Computed values

| formula | space group | system | theory | result | experiment |
|---|---|---|---|---|---|
| AuInSeTe | No. 156 | - | PBE | unit-cell edge length a 4.469 Å; c lattice constant 7.335 Å; density 6.785 g/cm3; nearest-neighbor distance averaged over all atoms 2.677 Å; shortest bond length from Te to its first coordination sphere 2.908 Å; longest Te–X distance (X = first-shell neighbor) 3.106 Å | - |
| AlB7N8 | No. 25 | at 1 GPa | PBE+D3(BJ) | unit-cell edge length a 2.573 Å; b-axis lattice constant 12.93 Å; c lattice constant 4.525 Å; density 2.368 g/cm3; nearest-neighbor distance averaged over all atoms 1.475 Å; shortest bond length from B to its first coordination sphere 1.330 Å | - |
| Mo2Se3Te | No. 156 | - | PBE+D3(BJ) | unit-cell edge length a 3.331 Å; c lattice constant 12.96 Å; density 7.416 g/cm3; nearest-neighbor distance averaged over all atoms 2.562 Å; shortest bond length from Se to its first coordination sphere 2.528 Å; longest Se–X distance (X = first-shell neighbor) 2.540 Å | - |
| Na4V5O12 | No. 147 | - | PBE+U | unit-cell edge length a 5.366 Å; c lattice constant 9.550 Å | - |
| Ba2NbSnO6 | P4/mmm | -0.8% biaxial strain in the (110) plane | PBE | unit-cell edge length a 4.186 Å; c lattice constant 8.377 Å; density 6.587 g/cm3; nearest-neighbor distance averaged over all atoms 2.224 Å; shortest bond length from Ba to its first coordination sphere 2.944 Å; longest Ba–X distance (X = first-shell neighbor) 2.982 Å | - |
| In2CTe | R3m | - | PBE | unit-cell edge length a 4.013 Å; c lattice constant 22.11 Å; density 5.967 g/cm3; nearest-neighbor distance averaged over all atoms 2.395 Å; shortest bond length from In to its first coordination sphere 2.201 Å; longest In–X distance (X = first-shell neighbor) 2.342 Å | - |
| Mg2Zn3S4Se | No. 160 | uniaxial strain ε = +4.5% along [11-20] | PBE | unit-cell edge length a 3.946 Å; c lattice constant 48.24 Å; density 3.359 g/cm3; nearest-neighbor distance averaged over all atoms 2.400 Å; shortest bond length from S to its first coordination sphere 2.357 Å; longest S–X distance (X = first-shell neighbor) 2.470 Å | - |
| Ni2AuAg | No. 25 | - | PBEsol | unit-cell edge length a 2.716 Å; b-axis lattice constant 4.320 Å; c lattice constant 4.706 Å; density 12.70 g/cm3; nearest-neighbor distance averaged over all atoms 2.661 Å; shortest bond length from Ag to its first coordination sphere 2.680 Å | - |
| Ta3MoS8 | No. 71 | at 20 GPa | PBEsol | unit-cell edge length a 6.216 Å; b-axis lattice constant 8.110 Å; c lattice constant 8.125 Å; density 7.258 g/cm3; nearest-neighbor distance averaged over all atoms 2.315 Å; ⟨d⟩ from the S site to its 3 NNs 2.327 Å | - |
| WMoS4 | No. 160 | ε_biax = +0.75% in the (0001) plane | PBE+D3(BJ) | unit-cell edge length a 3.178 Å; c lattice constant 35.93 Å; density 6.467 g/cm3; nearest-neighbor distance averaged over all atoms 2.408 Å; shortest bond length from S to its first coordination sphere 2.404 Å; longest S–X distance (X = first-shell neighbor) 2.412 Å | - |
| Si4CGe3 | No. 38 | - | PBEsol | unit-cell edge length a 3.711 Å; b-axis lattice constant 7.471 Å; c lattice constant 10.54 Å; density 3.892 g/cm3; nearest-neighbor distance averaged over all atoms 2.165 Å; shortest bond length from Si to its first coordination sphere 1.988 Å | - |
| Ba3Mn2O8 | No. 166 | - | PBEsol | unit-cell edge length a 5.659 Å; c lattice constant 21.25 Å; density 5.495 g/cm3; nearest-neighbor distance averaged over all atoms 1.906 Å | a = 5.711, c = 21.444 Å (295 K, diffraction), density = 5.25 g/cm³ |